V2Te2O7F2 (P-1): calculated and measured properties

Volume: measured: 13.18 Å³/atom (293 K, diffraction) | calculated: r²SCAN+U+rVV10 12.72 Å³/atom; r²SCAN+rVV10 12.71 Å³/atom